Simulation summary

| formula | space group | case | theory | remark | result | experiment |
|---|---|---|---|---|---|---|
| magnesium zinc oxide MgZnO2 | #166 | -1% uniaxial strain parallel to [0001] | LDA | - | average ε_∞ 4.152; n_avg (long-wavelength limit, mean over directions) 2.038; n_e − n_o -0.044 | - |
| TiTaNbMo3 | Cmm2 | - | r²SCAN | - | E_f -0.08 eV atom⁻¹ | - |
| intermetallic Zr2Ti2CoPt | #12 | ε_biax = +2% in the (100) plane, all other strains zero | EAM (force field) | - | strain energy E_s 12.56 meV/atom; direction-averaged in-plane stress σ_ip (positive for tension) 5.446 GPa | - |
| zirconium titanium nitride ZrTiN2 | #123 | - | PBEsol | - | DOS within ~0.2 eV of E_F 0.404 states/eV per atom; mean Fermi speed 7.517 10⁵ m/s; VRH shear modulus G 173.4 GPa; Hill-averaged Young's modulus 430.3 GPa; elastic constant C11 502.0 GPa; elastic constant C12 213.8 GPa | - |
| rhombohedral elemental bismuth | - | - | r²SCAN | - | volume 36.6 Å3/atom | volume 35.38 Å³/atom (diffraction) |
| magnesium iron arsenide Mg3Fe3As4 | #215 | - | PET-OMat-S (machine-learned potential) | not the ground state | lowest zone-center optical phonon frequency (negative if imaginary) 84.34 1/cm | - |
| In4PAsSb2 | #156 | - | PBE | - | lowest zone-center optical phonon frequency (negative if imaginary) 29.46 1/cm | - |
| K2AgSbBr6 | #225 | at 4 gigapascals | HSE06@PBE | - | calculated minimum direct energy gap 2.649 eV | - |
| sodium lanthanum zirconium oxide NaLaZr2O6 | #123 | - | LAK | doubtful: it includes the strain energy of another functional's geometry | E_f -3.51 eV atom⁻¹ | - |
| magnesium monoxide | #225 | - | LDA | - | volume 9.0 Å3/atom | volume 9.28 Å³/atom (77 K, diffraction) |
| silver tantalum niobium oxide Ag2TaNbO6 | #146 | - | MACE-MPA-0 (machine-learned potential) | - | elastic constant C44 29.65 GPa; Poisson's ratio (Voigt–Reuss–Hill average) 0.357; longitudinal wave speed c_L in a polycrystal 4.787 km/s; S-wave velocity of the polycrystalline material 2.259 km/s; θ_D from elastic constants 324.5 K | - |
| SnPb9Si6 | P3m1 | - | LDA | - | DOS within ~0.4 eV of E_F 0.373 states/eV per atom | - |
| Al2PSb | #160 | - | GLLB-SC | - | calculated minimum direct energy gap 1.298 eV | - |
| Ru9Rh | P-6m2 | -2.4% biaxial strain in the (0001) plane | r²SCAN | - | a-axis length 2.642 Å; lattice parameter c 21.68 Å; calculated density 12.83 g/cm3; average distance from each atom to its closest neighbor 2.633 Å; min. Ru–1NN distance 2.619 Å; longest Ru–neighbour distance in the first coordination sphere 2.689 Å | - |
| TaAs | P-6m2 | - | PBEsol | - | lowest zone-center optical phonon frequency (negative if imaginary) 248.2 1/cm | - |
| Mo4SSeTe6 | P3m1 | +1.6% biaxial strain in the (0001) plane | r2SCAN+rVV10 | - | relative change in the (0001) interplanar spacing -0.922 % | - |
| cubic Laves phase NaPt2 | - | at 2.5 gigapascals | PBEsol | without LO-TO splitting | highest Γ-point phonon frequency 258 1/cm | - |
| lead hafnium tin oxide Pb3Hf2SnO9 | #123 | at 3 gigapascals | PBEsol | - | calculated minimum direct energy gap 2.464 eV | - |
| strontium calcium nickel oxide SrCa2Ni3O6 | #65 | - | PBE | - | calculated energy band gap 0.00 eV | - |
| intermetallic Fe3Zn | #221 | - | PBEsol | - | bulk modulus B_0 140 GPa | - |
| intermetallic Ti6GaPb | #187 | - | PBE | - | volume 17.5 Å3/atom | - |
| Sb4TeSe | #164 | - | r2SCAN+D3(BJ) | - | calculated energy band gap 0.00 eV | - |
| cubic barium metatitanate | #221 | - | HSE06 | - | calculated energy band gap 3.19 eV | band gap 3.41 eV (thermal gap from high-temperature equilibrium conductivity (above 600 C), conductivity minimum vs PO2) |
| barium strontium hafnium oxide Ba2SrHf3O9 | #123 | - | PW91 | without LO-TO splitting | highest Γ-point phonon frequency 758 1/cm | - |